DFT results

Task: estimate the GGA-PBEsol result for InSeO3F (#2).
Answer: cell parameter a 4.172 Å, unit-cell edge length b 6.249 Å, c-axis lattice parameter 6.581 Å, mass density 5.143 g/cc and average distance from each atom to its closest neighbor 1.853 Å

Task: estimate the r2SCAN meta-GGA result for LaPtSnSi (#63).
Answer: theoretical band gap 0.0 eV

In experiments on TeO3 (R-3c), the volume is 11.27 Å³/atom (diffraction).
Task: estimate the WC result for TeO3 (#182).
Answer: cell volume per atom 11 A^3/atom

Task: estimate the revTPSS result for Ge4SiC5 (Cm).
Answer: theoretical band gap 0.0 eV

Q: What does r2SCAN meta-GGA give for HfSnO4 (Pmn21) (+3% uniaxial strain along [001])?
A: The cell parameter a is 3.192 Å, the unit-cell edge length b is 9.410 Å, the c-axis lattice parameter is 4.940 Å, the mass density is 8.085 g/cc, the average distance from each atom to its closest neighbor is 2.075 Å and the shortest bond length from O to its first coordination sphere is 2.073 Å.

Q: What does rVV10 give for C6H6N4O2 (#2) (biaxial ε_∥ = -1%, (100) plane)?
A: The theoretical E_g (direct) is 2.406 eV.

As measured, unstrained CoPt (P4/mmm) has a net moment of 1.2 μB/atom.
Task: estimate the HSE06 hybrid DFT result for fct CoPt (under +2.25% shear between [100] and [001]) (remark: doubtful: it relaxed to a cell whose proportions differ from the given one's by over 8%).
Answer: net spin moment 1.3 μB/atom

Q: What does GGA-PBEsol give for ScMn3Au12 (#123) (remark: not the ground state)?
A: The N(E) within ~0.4 eV of E_F is 0.654 states/eV per atom, the spin polarisation in the vicinity of the Fermi level is -44.23 % and the largest on-site spin moment is 4.079 μB.

Task: estimate the GGA-PBEsol result for Na3PS4 (#31) (cell parameters taken from Na3PSe4) (remark: doubtful).
Answer: m_h* (harmonic average over directions) 3.068 m₀

Task: estimate the rVV10 result for CH3BCl5NSi (P21/m) (remark: doubtful).
Answer: m_h* (harmonic average over directions) 2.767 m₀

Q: What does r2SCAN+rVV10 give for W2SnSe4Te2 (#156)?
A: The cell volume per atom is 24 A^3/atom.

Task: estimate the PET-OMAD-S (machine-learned potential) result for MgAg2Sn (#123).
Answer: formation energy from the elements -0.1 eV per atom

Q: What does GGA-PBEsol give for NiTiSb2O8 (#65)?
A: The largest on-site spin moment is 1.553 μB.

Q: What does PET-OMat-S (machine-learned potential) give for Zr3FeSe6 (#148)?
A: The cell volume per atom is 23 A^3/atom.

Q: What does MGGAC give for C2H8N6NiS2 (#14) (under 4 GPa) (remark: doubtful)?
A: The m_h* (harmonic average over directions) is 4.494 m₀.

Task: estimate the r2SCAN meta-GGA result for Tl4CdHgTe4 (#10) (remark: doubtful: it relaxed to a cell whose proportions differ from the given one's by over 8%).
Answer: Im(ñ) at 193 nm 1.646

Task: estimate the SOGGA result for La2FeCoO6 (#148).
Answer: net spin moment 0.5 μB/atom

Q: What does rVV10 give for SbS (#164)?
A: The incompressibility is 39 GPa.

Task: estimate the r2SCAN+D3(BJ) result for HfZr3Se6Te2 (#156).
Answer: cell volume per atom 27 A^3/atom

Task: estimate the r2SCAN meta-GGA result for HfAu5Zn4 (P4/mmm) (-1% biaxial strain in the (001) plane).
Answer: theoretical band gap 0.0 eV

Task: estimate the GGA-PBEsol result for K5AgO2Se (#123) (-2% [001] uniaxial strain).
Answer: theoretical E_g (direct) 1.736 eV

Q: What does GGA-PBEsol give for Ce2CuO4 (#139)?
A: The cell volume per atom is 13 A^3/atom.

Q: What does GGA-PBEsol give for YNi4Si6 (#121)?
A: The N(E) within ~0.4 eV of E_F is 0.407 states/eV per atom.

Task: estimate the r2SCAN meta-GGA result for Fe3Ni7 (#12) (biaxial ε_∥ = +4.5%, (001) plane).
Answer: N(E) within ~0.2 eV of E_F 0.574 states/eV per atom, spin polarisation in the vicinity of the Fermi level -52.78 %, largest on-site spin moment 3.256 μB, ΔE vs. the undeformed cell 44.07 meV/atom and mean in-plane stress σ_∥ (positive = tensile) 13.33 GPa

Q: What does GLLB-SC give for Ba2MgSe2F2 (#115)?
A: The theoretical band gap is 5.1 eV.

Q: What does BLYP give for VIr4Pd3 (#139) (cell parameters taken from VIr4Ni3)?
A: The theoretical band gap is 0.0 eV.

Q: What does r2SCAN meta-GGA give for CoNi3 (#187)?
A: The cell parameter a is 2.460 Å, the c-axis lattice parameter is 8.072 Å, the mass density is 9.223 g/cc, the average distance from each atom to its closest neighbor is 2.457 Å, the shortest bond length from Ni to its first coordination sphere is 2.456 Å and the distance from Ni to its farthest first-shell neighbor is 2.479 Å.

Task: estimate the DD-PBE0 result for BrF5 (Cmc21).
Answer: theoretical band gap 8.3 eV

Task: estimate the GGA-PBEsol result for GaAsS4 (I-4).
Answer: formation energy from the elements -0.3 eV per atom

Task: estimate the PET-OMAD-S (machine-learned potential) result for CuInSn (P4mm) (remark: without LO-TO splitting).
Answer: highest phonon wavenumber at q = 0 (without LO–TO splitting) 124 cm^-1

Q: What does r2SCAN meta-GGA give for ordered Mo0.5W0.5Ge2 (#65) (under 12 GPa)?
A: The theoretical band gap is 0.0 eV.

As measured, unstrained Y2O3 (Ia-3) has a band gap of 5.6 eV (approximate value).
Task: estimate the GGA-PBEsol result for Gd2S3-type Y2O3 (ε = -3% along [010], all other strain components zero).
Answer: theoretical band gap 2.6 eV